First-principles data

r²SCAN+SOC run on AuSr2Zn3 (Fmmm), point defect V(Sr)^0 (next to 4 Au and 8 Zn), 36 atoms per supercell, pure elements as reference (remark: doubtful: it includes the strain energy of another functional's geometry) finished: energy of formation = 3.0 eV
HSE06 run on CsFI (I4/mmm), (110)-oriented surface, slab thickness = 9.3 Å finished: surface energy = 0.1 J m⁻²
MACE-MPA-0 (machine-learned potential) run on As2Na5Rb (Immm), (010)-oriented surface, slab thickness = 4.5 Å finished: surface energy = 0.2 J m⁻²
HISS run on C3Hf2Mo2Si (P3m1), point defect P(C) (site 1 of 6), with 5.56% phosphorus finished: electronic density of states near the Fermi level (within about 0.4 eV) = 0.273 states/eV per atom
HISS run on GaOPS3 (P1) finished: calculated largest E_g near the Fermi energy = 4.774 eV, calculated electronic gap between occupied and empty levels = 4.774 eV, Hill-averaged shear modulus G_H = 21.49 GPa, Young's modulus (Voigt–Reuss–Hill average) = 51.76 GPa, Poisson's ratio (Voigt–Reuss–Hill average) = 0.204
HSE06 run on Cd2CsLi2RbTe4 (C222) finished: calculated band gap E_g = 2.3 eV
N12 run on AgHfPd2 (P4/mmm), (110)-oriented surface, slab thickness = 12.0 Å finished: electronic density of states near the Fermi level (within about 0.2 eV) = 0.421 states/eV per atom
SevenNet-0 (machine-learned potential) run on Co3SiGe3 (Cm) finished: ΔE_f = -0.3 eV/atom
r²SCANh run on Ag2RaS4Sn (I222), point defect Sn(S)^0, supercell size: 32 atoms finished: calculated electronic gap between occupied and empty levels = 0.581 eV
PET-MAD-S 1.6 (machine-learned potential) run on BaCaPb4 (Pnma) (remark: doubtful: the cell and its end members may not have kept one structure) finished: energy of mixing ΔE_mix (reference states: BaPb2 and CaPb2, both in space group Pnma) = 7.573 meV/atom
PBEsol run on Ge2LuO8Ta (I-4), point defect V(Ge)^0 (site 2 of 2), supercell size: 24 atoms finished: M_tot per cell = 4 μB, largest local magnetic moment (spin contribution) = 0.611 μB
N12-SX run on Cu2S2SeSn (Cmc21) finished: calculated band gap E_g = 0.6 eV
LDA run on HfN2Ti (I41/amd) finished: electronic density of states near the Fermi level (within about 0.4 eV) = 0.399 states/eV per atom
HSE06 run on Cu4Sc3Si4 (C2/m), point defect Al(Si) (3-fold site), site fraction 1/12 finished: energy of substitution = 1.1 eV
HISS run on AlMg2Pd5 (Pbam), (100)-oriented surface, slab thickness = 13.5 Å (remark: doubtful: it includes the strain energy of another functional's geometry) finished: surface energy = 1.5 J m⁻²
rVV10 run on Mo3Se3Te5V (P3m1), point defect v(Se)^0 (site 1 of 3), 36 atoms per supercell, pure elements as reference (remark: doubtful: a reported test of magnetic order or of stability may not show what is said of it) finished: energy of formation = 1.3 eV
AM05 run on AlRh5Ti4 (P4/mmm), (110)-oriented surface, slab thickness = 8.2 Å finished: electronic density of states near the Fermi level (within about 0.2 eV) = 0.951 states/eV per atom
PBEsol+DMFT run on BiLa2Rh2 (P4/mbm), (100)-oriented surface, slab thickness = 3.8 Å finished: calculated band gap E_g = 0.0 eV
PBEsol run on NaP (P212121) finished: atomic volume = 21 Å³ per atom; vs experimental value: volume = 21.60 Å³/atom (diffraction)
HSE06 run on KNa2YCl6 (R3) finished: calculated largest E_g near the Fermi energy = 6.843 eV, calculated electronic gap between occupied and empty levels = 6.843 eV
r2SCAN run on MgW2O6 (Pmn21), Li substituting for Mg, 1 in 4 finished: energy of substitution = -0.2 eV
r2SCAN run on Ag2GeS3 (Imm2), (010)-oriented surface, slab thickness = 11.6 Å finished: surface energy = 0.2 J m⁻²
r2SCAN run on Ge4C (R-3m) finished: electronic density of states near the Fermi level (within about 0.2 eV) = 0.053 states/eV per atom
r²SCAN+rVV10 run on Cd2SSe (Pmmn), (001)-oriented surface, slab thickness = 7.8 Å finished: ionization potential (IP) = 5.2 eV
r2SCAN run on Ca6AuAg (I4/mmm), (100) surface, 7.8 Å film finished: E_vac − E_F = 2.8 eV
HSE06 run on Hf5N5Ti (C2/m), point defect V(N)^0 (site 1 of 3), 33 atoms per supercell, pure elements as reference (remark: doubtful: it includes the strain energy of another functional's geometry) finished: energy of formation = 3.3 eV
PET-MAD-S 1.6 (machine-learned potential) run on Cu2Ti3 (I4/mmm) finished: atomic volume = 15 Å³ per atom
r2SCAN run on CrMoN4Ti2 (P3m1), point defect W(Cr), site fraction 1/4 (remark: doubtful: it includes the strain energy of another functional's geometry) finished: energy of substitution = -0.6 eV
HSE06 run on AsLa2Sb (P63/mmc), (11-20)-oriented surface, slab thickness = 8.8 Å (remark: doubtful: it includes the strain energy of another functional's geometry) finished: surface energy = 0.9 J m⁻²
HSE06 run on Ga6PAs5 (C2) finished: calculated largest E_g near the Fermi energy = 1.575 eV, calculated electronic gap between occupied and empty levels = 1.575 eV
PBEsol run on Co2FeNi4 (R3m), (11-20)-oriented surface, slab thickness = 3.7 Å finished: average nearest-neighbor distance = 2.321 Å, distance between the top and bottom atomic planes of the slab = 2.354 Å, shortest interatomic contact = 2.226 Å
PBEsol+D3(BJ) run on Cs2S4Sn2Sr (C2/m), point defect In(Sn), site fraction 1/6 (remark: doubtful: it includes the strain energy of another functional's geometry) finished: energy of substitution = 0.1 eV